Calculations on B2 IrAl [Pm-3m] with DFT-PBE yield a Hill shear modulus of 89.39 GPa, a Hill-averaged Young's modulus of 237.4 GPa, a C<sub>11</sub> of 301.4 GPa, a C<sub>12</sub> of 194.4 GPa, a C<sub>44</sub> of 126.1 GPa and a polycrystalline Poisson's ratio ν (Hill average) of 0.328.
Calculations on Al<sub>3</sub>NP<sub>2</sub> [P3m1, trigonal] with PET-OMat-S (machine-learned potential) yield a Hill shear modulus of 45.37 GPa, a Hill-averaged Young's modulus of 117.4 GPa, a C<sub>11</sub> of 147.5 GPa, a C<sub>12</sub> of 58.98 GPa, a C<sub>13</sub> of 59.81 GPa and a C<sub>33</sub> of 213.6 GPa.
With DFT-PBEsol, we obtain for InBNP [R3m, rhombohedral] a Hill shear modulus of 75.95 GPa, a Hill-averaged Young's modulus of 192.0 GPa, a C<sub>11</sub> of 247.9 GPa, a C<sub>12</sub> of 68.87 GPa, a C<sub>13</sub> of 63.92 GPa and a C<sub>33</sub> of 343.4 GPa.
With DFT-PBEsol, we obtain for lithium metaborate (LiBO<sub>2</sub>) [I-42d, tetragonal] a Hill shear modulus of 113.8 GPa, a Hill-averaged Young's modulus of 277.4 GPa, a C<sub>11</sub> of 327.4 GPa, a C<sub>12</sub> of 42.40 GPa and a C<sub>13</sub> of 129.3 GPa.
Calculations on NaCl-type rubidium bromide with PET-OMAD-S (machine-learned potential) yield a Hill shear modulus of 6.79 GPa, a Hill-averaged Young's modulus of 17.25 GPa, a C<sub>11</sub> of 31.15 GPa, a C<sub>12</sub> of 3.11 GPa, a C<sub>44</sub> of 3.99 GPa and a polycrystalline Poisson's ratio ν (Hill average) of 0.269. Experimentally, RbBr (Fm-3m) has a shear modulus of 6.46 GPa (rock salt, single crystal, 300 K, Hill average of measured single-crystal constants, ultrasonic pulse), a Young's modulus of 17 GPa (polycrystal, 298 K), a C11 of 38.6 GPa (at 4.2 K, on a single crystal), a C12 of 4.672 GPa (300 K), a C44 of 3.8 GPa (cubic, single crystal, 300 K) and a Poisson's ratio of 0.267 (298.15 K).
Calculations on PtAg [P-3m1, trigonal] with DFT-PBEsol yield a Hill shear modulus of 62.13 GPa, a Hill-averaged Young's modulus of 168.3 GPa, a C<sub>11</sub> of 323.6 GPa, a C<sub>12</sub> of 152.4 GPa, a C<sub>13</sub> of 124.9 GPa and a C<sub>33</sub> of 293.4 GPa.
Calculations on rock-salt InN [Fm-3m] with PET-OMAD-S (machine-learned potential) yield a Hill shear modulus of 99.70 GPa, a Hill-averaged Young's modulus of 250.7 GPa, a C<sub>11</sub> of 270.5 GPa, a C<sub>12</sub> of 122.7 GPa, a C<sub>44</sub> of 121.8 GPa and a max. Γ phonon freq. (computed cell) of 489.7 cm-1.
With PET-OMAD-S (machine-learned potential), we obtain for CsRbI2 [P4/mmm] a Hill shear modulus of 4.39 GPa, a Hill-averaged Young's modulus of 11.51 GPa, a max. Γ phonon freq. (computed cell) of 71.83 cm-1, a mixing energy relative to RbI and CsI in the Fm-3m structure of 7.018 meV atom⁻¹, a polycrystalline Poisson's ratio ν (Hill average) of 0.311 and a longitudinal wave velocity of the polycrystalline aggregate of 2.066 km/s.
With PET-MAD-S 1.6 (machine-learned potential), we obtain for AlBPSb [P3m1, trigonal] a Hill shear modulus of 55.36 GPa, a Hill-averaged Young's modulus of 136.9 GPa, a C<sub>11</sub> of 171.7 GPa, a C<sub>12</sub> of 50.63 GPa, a C<sub>13</sub> of 29.65 GPa and a C<sub>33</sub> of 217.0 GPa.
Calculations on TaTi<sub>2</sub>ZrN<sub>4</sub> [P4mm, tetragonal] with MACE-MPA-0 (machine-learned potential) yield a Hill shear modulus of 110.9 GPa, a Hill-averaged Young's modulus of 291.8 GPa, a C<sub>11</sub> of 439.1 GPa, a C<sub>12</sub> of 249.2 GPa, a C<sub>13</sub> of 156.6 GPa and a C<sub>33</sub> of 393.9 GPa.
Calculations on tetragonal rutile stannic oxide with PET-OMAD-S (machine-learned potential) yield a Hill shear modulus of 61.72 GPa, a Hill-averaged Young's modulus of 166.4 GPa, a C<sub>11</sub> of 194.2 GPa, a C<sub>12</sub> of 178.4 GPa, a C<sub>13</sub> of 136.5 GPa and a C<sub>33</sub> of 387.4 GPa. Experimentally, it has a shear modulus of 101.67 GPa (rutile, 298 K, Hill average from single-crystal constants, ultrasonic pulse), a Young's modulus of 236 GPa (298 K), a C11 of 261.7 GPa (cassiterite (rutile structure), 298 K), a C12 of 177 GPa (single crystal, ultrasonic pulse superposition), a C13 of 155.5 GPa (single crystal) and a C33 of 449.6 GPa (cassiterite (rutile structure), 298 K).
With PET-OMAD-S (machine-learned potential), we obtain for SnAuLi<sub>2</sub> [F-43m, cubic] (under an applied pressure of 8 GPa) a Hill shear modulus of 28.81 GPa, a Hill-averaged Young's modulus of 78.90 GPa, a C<sub>11</sub> of 111.7 GPa, a C<sub>12</sub> of 95.07 GPa, a C<sub>44</sub> of 61.61 GPa and a polycrystalline Poisson's ratio ν (Hill average) of 0.369.